Simulation summary

optB88-vdW predicts that hexagonal BaZnSn [#194] has an average DOS within approximately ±0.2 eV of the Fermi level of 0.238 states/eV per atom.
r2SCAN meta-GGA gives cubic Pt₃Pb [#221] (with the lattice vectors of Pt₃Al) an average DOS within approximately ±0.2 eV of the Fermi level of 0.238 states/eV per atom and a ⟨vF⟩ of 3.728 10⁵ m/s.
r2SCAN meta-GGA gives Ta3CrMo2 [P4/mmm] (on the lattice of Ta3WMo2) an average DOS within approximately ±0.2 eV of the Fermi level of 0.899 states/eV per atom.
TM predicts that cubic TiNbMoCu [#216] ((001) biaxial strain, ε = -0.5%) has an average DOS within approximately ±0.2 eV of the Fermi level of 0.998 states/eV per atom and a ⟨vF⟩ of 3.333 10⁵ m/s.
vdW-DF3-opt2 predicts that orthorhombic W₂Nb [#65] has an average DOS within approximately ±0.2 eV of the Fermi level of 0.444 states/eV per atom.
vdW-DF2 gives In2GaTe3 [P-3m1] (-1% biaxial strain in the (0001) plane) an average DOS within approximately ±0.2 eV of the Fermi level of 0.467 states/eV per atom and a mean in-plane stress (negative in compression) of -0.516 GPa.
HSE06 hybrid DFT predicts that Y3Rh2Ag [P4/mmm] (-1.5% biaxial strain in the (001) plane) (remark: doubtful) has an average DOS within approximately ±0.2 eV of the Fermi level of 0.635 states/eV per atom and a strain-induced change in total energy of 4.972 meV/atom.
TM gives CrB-type nickel monoboride an average DOS within approximately ±0.2 eV of the Fermi level of 0.280 states/eV per atom and a ⟨vF⟩ of 4.656 10⁵ m/s.
HSE06 hybrid DFT gives orthorhombic ordered RhCd₀.₅Zn₁.₅ [#65] an average DOS within approximately ±0.2 eV of the Fermi level of 0.287 states/eV per atom.
DFT-LDA predicts that rhombohedral PbGe₂Si₂ [#160] has an average DOS within approximately ±0.2 eV of the Fermi level of 0.086 states/eV per atom.
GGA-PBEsol gives orthorhombic TiTa₂C₂ [#71] an average DOS within approximately ±0.2 eV of the Fermi level of 0.472 states/eV per atom, an arithmetic mean of the Voigt and Reuss shear moduli of 125.9 GPa, a modulus of elasticity (Hill average) of 319.3 GPa, a polycrystalline Poisson's ratio ν (Hill average) of 0.268, a longitudinal acoustic velocity (polycrystalline average) of 5.867 km s⁻¹ and an aggregate shear-wave velocity VS of 3.304 km s⁻¹.
GGA-PBEsol predicts that orthorhombic LaYRhPd [#38] (with the lattice vectors of LaYRhNi) has an average DOS within approximately ±0.2 eV of the Fermi level of 0.590 states/eV per atom, a ⟨vF⟩ of 4.690 10⁵ m/s, an intraband plasma frequency ωp (isotropic average) of 4.344 eV and a ⟨ρλ⟩ (orientational average) of 13.57 10⁻¹⁶ Ω m².
PBEsol+SOC predicts that rhombohedral Hg₂AlBiO₆ [#146] has an average DOS within approximately ±0.2 eV of the Fermi level of 0.378 states/eV per atom.
HSEsol+SOC gives cubic W₃Te [#223] (with the lattice vectors of Nb₃Te) an average DOS within approximately ±0.2 eV of the Fermi level of 0.573 states/eV per atom.
optB86b-vdW gives tetragonal Ti₂PtAg [#123] an average DOS within approximately ±0.2 eV of the Fermi level of 1.191 states/eV per atom and a ⟨vF⟩ of 3.657 10⁵ m/s.
HSE06 hybrid DFT predicts that orthorhombic Ta₂WZrC₄ [#65] has an average DOS within approximately ±0.2 eV of the Fermi level of 0.250 states/eV per atom.
DFT-LDA gives orthorhombic MgPd₅ [#65] an average DOS within approximately ±0.2 eV of the Fermi level of 1.005 states/eV per atom.
DFT-LDA gives tetragonal BaCa₂MgO [#123] an average DOS within approximately ±0.2 eV of the Fermi level of 0.520 states/eV per atom.
HSE06 hybrid DFT predicts that Cu2GaAl2 [P-3m1] has an average DOS within approximately ±0.2 eV of the Fermi level of 0.247 states/eV per atom.
HSE12s predicts that tetragonal Zn₄AuCu [#123] (with the lattice vectors of Pd₄AuCu) has an average DOS within approximately ±0.2 eV of the Fermi level of 0.211 states/eV per atom.
HISS gives SnPtGe [F-43m] an average DOS within approximately ±0.2 eV of the Fermi level of 0.281 states/eV per atom and a ⟨vF⟩ of 9.946 10⁵ m/s.
GGA-PBEsol predicts that ScIrAg6 [Fm-3m] (on the lattice of ScIrRh6) (remark: doubtful) has an average DOS within approximately ±0.2 eV of the Fermi level of 0.509 states/eV per atom.
rev-vdW-DF2 predicts that BaAsF [Cmcm] (+1% biaxial strain in the (001) plane) (remark: doubtful) has an average DOS within approximately ±0.2 eV of the Fermi level of 0.177 states/eV per atom.
optB86b-vdW predicts that Cu2SiSe3 [Imm2] (at 2 GPa) has an average DOS within approximately ±0.2 eV of the Fermi level of 0.104 states/eV per atom.
vdW-DF2 gives tetragonal Rh₂ZnAl [#123] an average DOS within approximately ±0.2 eV of the Fermi level of 0.319 states/eV per atom and a ⟨vF⟩ of 6.478 10⁵ m/s.
r²SCAN+SOC gives trigonal Ta₂Nb₂CN [#156] ((112̄0) biaxial strain, ε = +1%) an average DOS within approximately ±0.2 eV of the Fermi level of 0.387 states/eV per atom, a strain-induced change in total energy of 4.348 meV/atom and a mean in-plane stress (negative in compression) of 4.934 GPa.
HSE06+D3(BJ) predicts that rhombohedral VN₂S₆ [#146] ((0001) biaxial strain, ε = +0.75%) has an average DOS within approximately ±0.2 eV of the Fermi level of 0.303 states/eV per atom, a strain-induced change in total energy of 0.958 meV/atom and a mean in-plane stress (negative in compression) of 1.326 GPa.
HSE06 hybrid DFT gives tetragonal VCo₂Zn [#123] ([110]–[001] shear strain: +3%) an average DOS within approximately ±0.2 eV of the Fermi level of 0.574 states/eV per atom, a ⟨vF⟩ of 2.933 10⁵ m/s, a strain-induced change in total energy of 2.708 meV/atom and a τ_shear of 2.572 GPa.
PBEsol+SOC gives C38-type manganese aluminum germanide (uniaxial [001] strain of +2%) an average DOS within approximately ±0.2 eV of the Fermi level of 0.410 states/eV per atom, a largest local magnetic moment (spin contribution) of 2.197 μB and a highest atom-resolved orbital moment mL in absolute value of 0.023 μB. In the lab, unstrained MnAlGe (P4/nmm) shows an ordered moment of 1.4 μB (powder, for Mn, neutron diffraction).
GGA-PBEsol predicts that tetragonal NiAuIn₄ [#123] has an average DOS within approximately ±0.2 eV of the Fermi level of 0.372 states/eV per atom, an intraband plasma frequency ωp (isotropic average) of 7.053 eV, a ħω_p,ab of 7.231 eV, a bare c-axis plasma frequency ωp,c of 6.683 eV, a ⟨ρλ⟩ (orientational average) of 10.73 10⁻¹⁶ Ω m² and an in-plane ρ0 × λ (⊥ c) of 10.29 10⁻¹⁶ Ω m².
HSE06 hybrid DFT predicts that C15 TaV₂ [#227] has an average DOS within approximately ±0.2 eV of the Fermi level of 1.312 states/eV per atom.
WC gives BaPdGa [P-6m2] an average DOS within approximately ±0.2 eV of the Fermi level of 0.788 states/eV per atom and a ⟨vF⟩ of 4.412 10⁵ m/s.